SrAl$_2$ZrO$_6$ [P4/mmm, No. 123], at p = 6 GPa / r2SCAN+D3(BJ) / average electron effective mass: 0.63 m₀
Ge$_2$CO$_2$ [I$\bar{4}$m2, No. 119] / r2SCAN+D3(BJ) / V/N: 12 A^3/atom
NiAg [P$\bar{6}$m2, No. 187] / GGA-PBEsol / calculated density: 10.17 g/cm³ / average distance from each atom to its closest neighbor: 2.674 angstrom / lattice parameter a: 2.684 angstrom / c-axis length: 4.359 angstrom / mean Ni-site bond distance (CN = 12): 2.679 angstrom
wurtzite AlSb [P63mc], -2.25% biaxial strain in the (10-10) plane, other dimensions held / LDA / lowest optical-branch frequency at the BZ center (negative for an imaginary mode): 40.81 cm-1
Ce2Al2GeSi [Imm2], +2% uniaxial strain along [001] / GGA-PBE / magnetic moment: 0.3 μB per atom
DyFe4Zn8 [Fmmm] / GGA-PBE / lattice parameter a: 5.042 angstrom / b-axis length: 12.18 angstrom / c-axis length: 12.54 angstrom
YAlS$_3$ [Pm$\bar{3}$m, No. 221], at p = 2.5 GPa / GGA-PBEsol / lattice parameter a: 4.540 angstrom / calculated density: 3.763 g/cm³ / average distance from each atom to its closest neighbor: 2.458 angstrom / mean S-site bond distance (CN = 2): 2.270 angstrom
VSn$_2$ [Fddd, No. 70] / GGA-PBEsol / V/N: 20 A^3/atom [observed: volume 20.24 Å³/atom (diffraction)]
MnCoPd2 [Pmmm] / GGA-PBE / lattice parameter a: 2.768 angstrom / b-axis length: 3.732 angstrom / c-axis length: 5.462 angstrom / calculated density: 9.615 g/cm³ / average distance from each atom to its closest neighbor: 2.682 angstrom / shortest Mn nearest-neighbour distance: 2.711 angstrom
SnGe2SiO8 [Imm2], at 4 GPa / LDA / directional harmonic mean hole mass ⟨1/m$_h$*⟩⁻¹: 1.261 m₀
HfTa4C5 [Immm] / MACE-MPA-0 (machine-learned potential) / formation energy from the elements: -0.7 eV atom⁻¹
Ta$_2$Nb$_3$N$_5$ [P$\bar{6}$m2, No. 187] / SevenNet-l3i5 (machine-learned potential) (remark: without LO-TO splitting) / maximum zone-center phonon frequency (no LO-TO splitting): 717 cm-1